Q: What does r2SCAN meta-GGA give for tetragonal MnFeSe2 (space group P-4m2) (biaxially strained by -1.2% in the (001) plane)?
A: The DOS near EF (about ±0.2 eV) is 0.393 states/eV per atom, the Fermi-surface average of vF is 4.275 10⁵ m/s, the spin polarisation in the vicinity of the Fermi level is 19.80 % and the largest on-site spin moment is 2.551 μB.

Q: What does GGA-PBEsol give for orthorhombic La2Co3 (space group Cmce) (uniaxially strained by +0.8% along [001])?
A: The DOS near EF (about ±0.2 eV) is 0.904 states/eV per atom, the spin polarisation in the vicinity of the Fermi level is -28.59 %, the largest on-site spin moment is 0.796 μB, the E_strain is 0.100 meV per atom and the uniaxial stress (tension positive) is 0.143 GPa.
When unstrained La2Co3 (Cmce) is measured, the ordered moment is 0.35 μB (powder, for Co, neutron diffraction).

Q: What does DFT-LDA give for tetragonal Au2CuIn (space group P4/mmm) (biaxially strained by +3% in the (001) plane)?
A: The DOS near EF (about ±0.2 eV) is 0.293 states/eV per atom and the Fermi-surface average of vF is 11.57 10⁵ m/s.

Q: What does PW91 give for orthorhombic CaMoO3 (space group Cmcm)?
A: The DOS near EF (about ±0.2 eV) is 0.448 states/eV per atom.

Q: What does GGA-PBEsol give for CsCl-type MgLi?
A: The DOS near EF (about ±0.2 eV) is 0.413 states/eV per atom, the Fermi-surface average of vF is 8.955 10⁵ m/s, the polycrystalline shear modulus in the Voigt-Reuss-Hill approximation is 17.31 GPa, the Young's modulus (Voigt–Reuss–Hill average) is 42.59 GPa, the single-crystal elastic constant C11 is 36.79 GPa and the single-crystal elastic constant C12 is 21.05 GPa.

Task: estimate the r2SCAN meta-GGA result for tetragonal CuO (space group P4_2/mmc) (uniaxially strained by -1% along [110]).
Answer: DOS near EF (about ±0.2 eV) 0.555 states/eV per atom, Fermi-surface average of vF 2.949 10⁵ m/s, E_strain 0.067 meV per atom and uniaxial stress (tension positive) -0.189 GPa

Task: estimate the GGA-PBEsol result for cubic K2AgCoF6 (space group Fm-3m).
Answer: DOS near EF (about ±0.2 eV) 0.969 states/eV per atom, spin polarisation in the vicinity of the Fermi level -71.40 % and largest on-site spin moment 2.723 μB

Task: estimate the revPBE result for trigonal NbTa2O6 (space group P-3m1) (under biaxial strain of +2.4% in the (0001) plane, other dimensions fixed).
Answer: DOS near EF (about ±0.2 eV) 0.582 states/eV per atom

Task: estimate the DFT-LDA result for NbRu2Al (space group P4/mmm) (-1.2% uniaxial strain along [100]).
Answer: DOS near EF (about ±0.2 eV) 0.324 states/eV per atom

Q: What does MS2 give for monoclinic MnVSb2Br2 (space group Pm) (remark: doubtful)?
A: The DOS near EF (about ±0.2 eV) is 0.541 states/eV per atom and the spin polarisation in the vicinity of the Fermi level is 20.98 %.

Task: estimate the revPBE result for Ni3ZnN (space group Pm-3m).
Answer: DOS near EF (about ±0.2 eV) 0.699 states/eV per atom

Q: What does GGA-PBEsol give for tetragonal Sn2NbTiO6 (space group I4mm)?
A: The DOS near EF (about ±0.2 eV) is 0.250 states/eV per atom.

Task: estimate the DFT-LDA result for beta-tin-type InSb (space group I-4m2).
Answer: DOS near EF (about ±0.2 eV) 0.418 states/eV per atom and Fermi-surface average of vF 11.67 10⁵ m/s

Task: estimate the GGA-PBE result for tetragonal SnGe4 (space group I-4m2) (+2.25% shear deformation between [100] and [001]).
Answer: DOS near EF (about ±0.2 eV) 0.068 states/eV per atom, E_strain 1.667 meV per atom and shearing stress 0.926 GPa

Task: estimate the GGA-PBEsol result for gray antimony (Sb) (remark: doubtful: the k-mesh, or the interpolation on it, may be too coarse).
Answer: DOS near EF (about ±0.2 eV) 0.072 states/eV per atom

Q: What does DFT-LDA give for TlBi (space group Pm-3m)?
A: The DOS near EF (about ±0.2 eV) is 0.596 states/eV per atom.

Q: What does PBE+SOC give for rock-salt LaS (space group Fm-3m) (at 1 GPa)?
A: The DOS near EF (about ±0.2 eV) is 0.542 states/eV per atom and the Fermi-surface average of vF is 7.278 10⁵ m/s.

Q: What does GGA-PBEsol give for SnCd3Se2Te2 (space group C2/m) (+2% biaxial strain in the (001) plane)?
A: The DOS near EF (about ±0.2 eV) is 0.129 states/eV per atom, the E_strain is 5.781 meV per atom and the ⟨σ∥⟩ (tension positive) is 1.867 GPa.

Task: estimate the r2SCAN+SOC result for cubic Y3ScAu4 (space group Im-3m).
Answer: DOS near EF (about ±0.2 eV) 0.540 states/eV per atom

Task: estimate the RPBE result for CoNi2Si6 (space group I4/mmm).
Answer: DOS near EF (about ±0.2 eV) 0.170 states/eV per atom

Q: What does GGA-PBEsol give for monoclinic GeMoS3 (space group P2_1/m)?
A: The DOS near EF (about ±0.2 eV) is 0.158 states/eV per atom.

Q: What does GGA-PBEsol give for B2 ScAl (space group Pm-3m)?
A: The DOS near EF (about ±0.2 eV) is 0.405 states/eV per atom and the Fermi-surface average of vF is 4.488 10⁵ m/s.

Task: estimate the WC result for Mo2GaC MAX phase (space group P63/mmc) (+1.5% biaxial strain in the (0001) plane, other dimensions held).
Answer: DOS near EF (about ±0.2 eV) 0.592 states/eV per atom

Task: estimate the GGA-PBE result for orthorhombic Ag3Cu3Sb2 (space group Pmm2).
Answer: DOS near EF (about ±0.2 eV) 0.283 states/eV per atom

Q: What does PBE+SOC give for Mg2HgZnO4 (space group P4mm) (+3.6% shear strain between [110] and [001]) (remark: doubtful)?
A: The DOS near EF (about ±0.2 eV) is 0.031 states/eV per atom.

Task: estimate the PBE+D3(BJ) result for monoclinic AlSbP2Br2 (space group P2/m) (P = 1 GPa).
Answer: DOS near EF (about ±0.2 eV) 0.227 states/eV per atom

Task: estimate the GGA-PBE result for Ba2TiRuO6 (space group Pmm2) (+2.25% shear strain between [010] and [100]).
Answer: DOS near EF (about ±0.2 eV) 0.400 states/eV per atom and largest on-site spin moment 0.000 μB

Q: What does GGA-PBE give for tetragonal RuCoVSi6 (space group I4mm)?
A: The DOS near EF (about ±0.2 eV) is 0.409 states/eV per atom.

Task: estimate the optB88-vdW result for monoclinic PtReTe4 (space group P2/m).
Answer: DOS near EF (about ±0.2 eV) 0.681 states/eV per atom, spin polarisation in the vicinity of the Fermi level 11.51 % and largest on-site spin moment 0.646 μB

Task: estimate the r2SCAN meta-GGA result for cubic SrIn (space group Pm-3m).
Answer: DOS near EF (about ±0.2 eV) 0.524 states/eV per atom and Fermi-surface average of vF 8.461 10⁵ m/s

Q: What does GGA-PBEsol give for W6Ag (space group Fmmm) (+1.6% biaxial strain in the (100) plane)?
A: The DOS near EF (about ±0.2 eV) is 0.538 states/eV per atom and the ⟨σ∥⟩ (tension positive) is 6.568 GPa.

Q: What does GGA-PBEsol give for monoclinic IrPt3Si4 (space group Pm) (biaxially strained by +2.4% in the (010) plane)?
A: The DOS near EF (about ±0.2 eV) is 0.248 states/eV per atom.